Calculated properties

- Cs4ZnTe5 (C2/c): r2SCAN+rVV10 density 4.87 g/cm³, energy above competing phases 24 meV/atom, cohesive energy 2.71 eV/atom
- Sc3Pb2N2 (R-3m), (0001) surface: DFT-r2SCAN work function 4.7 eV
- La2O2(O2) (P-1): DFT-r2SCAN net moment 0.0 μB per atom
- TiMo7N12 (Cm), (134) facet: DFT-PBEsol surface energy 2.0 J/m²
- Ce20BiO42 (P-3): DFT-HSE06 calculated band gap 0.8 eV
- La7Al5Ti3O24 (R3): DFT-HSE06 energy of formation -3.4 eV per atom
- Mg2Ni2Ir11Cu3Zn2 (Pmm2): DFT-r2SCAN volume 14 Å³ per atom
- ScGe5Nb18S36 (P321): DFT-r2SCAN volume 20 Å³ per atom
- NiPd4 (I4/mmm): DFT-r2SCAN largest atomic moment 1.11 μB, magnetisation 0.36 T, size of the spin polarisation at Fermi level 63 %, lead of parallel spins over the best other order 17 meV per magnetic atom
- MnAuBi4 (P21/c): DFT-r2SCAN volume 28 Å³ per atom
- orthorhombic Ag2SO4: G0W0 with spin-orbit coupling calculated band gap 3.6 eV [observed: optical gap 3.86 eV (at room temperature, by diffuse reflectance, on a polycrystalline sample)]
- KTi3Mo10S26 (P-6): DFT-r2SCAN energy of formation -1.1 eV per atom
- MgSnN2 (Pna21), (010) surface, slab: large: DFT-r2SCAN adsorption energy of H by the try's functional -1.60 eV
- rock-salt NbC (Fm-3m), (100) surface: DFT-r2SCAN (remark: on (100), O next to Nb, H to C) energy of H2O's fragments side by side in r2SCAN -0.35 eV
- SrRuSb (P4/nmm): r2SCAN+rVV10 volume 25 Å³ per atom
- LaCu11Ga (C2/m): DFT-r2SCAN density 8.53 g/cm³, energy above competing phases 40 meV/atom, cohesive energy 3.91 eV/atom, states at Fermi level 0.33 per eV per atom
- Cs9AlTe2F8 (P-3m1): DFT-HSE06 calculated band gap 2.1 eV
- Na2Li8O5 (C2/m): DFT-r2SCAN energy of formation -1.8 eV per atom
- Ag2ZnSiTe4 (I-4), (100) surface: DFT-r2SCAN (remark: perhaps lowered by a distortion) surface energy 0.3 J/m²
- Hf3SnC2 (P6_3/mmc): DFT-r2SCAN energy of formation -0.9 eV per atom
- Zr6CN3 (R3), (02-21) surface: DFT-r2SCAN surface energy 2.2 J/m²
- ScMn2N (P4/nmm): DFT-r2SCAN net moment 0.0 μB per atom
- AgTi3Te6 (P-31m): DFT-r2SCAN energy of formation -0.7 eV per atom
- Ba8Bi3AsSe2 (C2): DFT-r2SCAN bulk modulus 25 GPa